Computed values

Within r2SCAN, β-C2S (P21/c) is found to have a bulk modulus of 109 GPa. In the lab, it shows a bulk modulus of 103 GPa (powder).

VFeCo4Ga2 (P4/mmm) was studied in r2SCAN, where its largest local moment equals 3.09 μB, its magnetization equals 0.00 T, its absolute value of the spin polarization at EF equals 0.00 % and its ferromagnetic stabilization energy relative to the lowest competing magnetic order equals -14 meV per magnetic atom.

Within the RPA on formation and cohesion (on r²SCAN's orbitals), Mn2FeAl3 (P4/mmm) is found to have a cohesive energy in the random-phase approximation of 3.41 eV per atom.

Within r2SCAN, HfCoSi3 (Cmmm) (temperature: 300) (remark: without scattering by electrons; metallic, and in good metals electrons carry most of the heat; the lattice part leaves out scattering by electrons, so may be too high) is found to have a LTC in the direction of easiest heat flow at room temperature from the phonon Boltzmann equation at the r2SCAN level of 14.55 W/m·K, a lattice contribution to the thermal conductivity at room temperature (directional average, single isotope per element, r2SCAN + BTE) of 12.49 W/m·K, a phononic thermal conductivity κph parallel to the crystallographic a axis at room temperature from the BTE at the r2SCAN level of 14.55 W/m·K, a r2SCAN lattice thermal conductivity κL in the b direction at room temperature from the phonon Boltzmann equation of 9.37 W/m·K and a c-axis lattice thermal conductivity at room temperature from the Boltzmann transport equation with r2SCAN of 13.01 W/m·K.

Within r2SCAN, HfZn3Ga3 (R-3m) is found to have a net magnetization of 0.00 μB/atom.

Gd3(BO3)S3 (P-1) was studied in r2SCAN, where its V/N equals 16.9 Å³ per atom. As measured, it has a volume of 16.86 Å³/atom (293 K, diffraction).

Within r²SCAN+rVV10, Ag5Te4 (I4/m) is found to have a V/N of 23.8 Å³ per atom.

Li3Ni5O10 (P1) (transition: Néel) was studied in HSE06 fit to orders, where its Weiss temperature θ from exchange constants fitted to HSE06 spin-configuration energies equals -8 K.

Within r²SCAN+U+rVV10, Ti2SnO6 (P-31m) is found to have a D_calc of 5.35 g cm⁻³ and a ΔE vs. competing phases of 41 meV per atom.

Cu6ZrWS8 (F-43m) was studied in HSE06 with spin-orbit coupling, where its decrease in the HSE06 bandgap on including SOC equals 0.06 eV.

CsKTe3 (Cmc21) was studied in HSE06, where its E_f equals -0.81 eV per atom.

Ba3Ir2O9 (R-3c) was studied in r2SCAN, where its V/N equals 14.6 Å³ per atom.

Within the RPA on formation and cohesion (on r²SCAN's orbitals), ScIn7 (Fm-3m) (remark: from fcc In) is found to have a ΔEf^RPA of -0.13 eV per atom.

Within SCAN, beryllium telluride (BeTe) (F-43m) is found to have an E_f of -0.44 eV per atom.

Within r²SCAN+rVV10, Ba4SnS5 (I4) is found to have a V/N of 31.3 Å³ per atom.

NaAcS2 (I41/amd) was studied in r²SCAN+rVV10, where its net magnetization equals 0.00 μB/atom.

cubic magnesium phosphide was studied in r2SCAN, where its theoretical band-gap energy equals 1.97 eV. In experiments on it, the band gap is 1.6 eV (approximate value).

InAsTe3 (P21/m) was studied in r²SCAN+rVV10, where its modulus of rigidity equals 17 GPa and its modulus of elasticity equals 43 GPa.

The (201) surface of CaPd3Si2 (C2/m) was studied in r2SCAN, where its vacuum work function equals 3.02 eV.

Within r²SCAN+rVV10, K2Sn2S5 (C2/c) is found to have a net magnetization of 0.00 μB/atom.

Within r2SCAN, TiPN3 (C2/c) is found to have a V/N of 9.8 Å³ per atom.

Within HSE06, cubic K2Sn2O3 is found to have a theoretical band-gap energy of 1.75 eV.

CuAlTeSe (Cc) was studied in r²SCAN+rVV10, where its D_calc equals 5.12 g cm⁻³, its ΔE vs. competing phases equals 15 meV per atom and its atomization energy per atom equals 3.82 eV per atom.

Within r²SCAN+rVV10, Ba2NF (R-3m) is found to have a V/N of 22.5 Å³ per atom.

Dy2NiMnO6 (P21/c) was studied in r²SCAN+U (remark: 4f levels left out), where its theoretical band-gap energy equals 2.11 eV.

Within GW (G0W0 from HSE06), lithium aluminum telluride (LiAlTe2) (I-42d) is found to have a theoretical band-gap energy of 3.89 eV.

SrB4O6F2 (P-1) was studied in HSE06, where its theoretical Eg^dir equals 7.82 eV.

Within r2SCAN, Ba3Ru2O9 (R-3c) is found to have a modulus of rigidity of 31 GPa and a modulus of elasticity of 83 GPa.

angelellite (Fe4O3(AsO4)2) (P-1) (transition: Néel) was studied in HSE06 fit to orders, Monte Carlo, where its Néel temperature TN from a fit to HSE06 energies of magnetic orderings equals 71 K.

Within r2SCAN, Sc2V2C3 (P4/mmm) is found to have a bulk modulus of 177 GPa.

Within r2SCAN, Y2Te3 (Fddd) is found to have an E_f of -1.70 eV per atom.

Within r2SCAN, Ca2NiGe2 (C2/m) is found to have an E_f of -0.64 eV per atom.